DFT results

formula, space group, case, method, remark, result, measured
Ni1 Sb1 Sc1, F-43m, -, r2SCAN, -, bulk elastic modulus 86 GPa, -
Mo1 O7 V2, Cc, -, r2SCAN+U+rVV10, -, maximum local moment m_max 0.89 μB; net magnetization 0.22 T; energy by which FM order is favored over the best competing order 2.2 meV per magnetic atom, -
As1 S1 Sc1, Cmcm, (010) slab, r2SCAN, -, E_surf 0.49 J/m^2, -
Li2 N5 Ti2 V1, Cc, -, r2SCAN, -, ΔH_f -1.34 eV atom⁻¹, -
B1 Co2 Ni4, I4/mmm, -, r2SCAN, the magnetic order is undecided, net magnetic moment μ 0.72 μ_B/atom, -
B2 Ir11 Rh1 Sc2 Sn2, P4/mmm, (001) slab, r2SCAN, -, E_surf 1.92 J/m^2, -
Au5 P1 Pt4, P-3m1, -, r2SCAN, -, net magnetic moment μ 0.00 μ_B/atom, -
Cu1 Mn1 Rb1 Se2, I-4m2, (001) slab, r2SCAN, may be polar, E_surf 0.82 J/m^2, -
Nb4B, Cmcm, -, r2SCAN, -, cell volume per atom 15.4 A^3/atom, -
Ge1 Pt1 Zr1, F-43m, -, r2SCAN, -, cell volume per atom 19.6 A^3/atom, "Ge1 Pt1 Zr1 (Pnma): volume 16.91 Å³/atom (295 K, diffraction)"
AgHg6InSi4O4F24, C2, (100) surface, r2SCAN, -, E_surf 0.29 J/m^2, -
I4 N2 O4 Sc2 Zr3, P-3m1, -, HSE06, -, computed direct band gap 2.81 eV; computed band gap including spin-orbit coupling 1.62 eV, -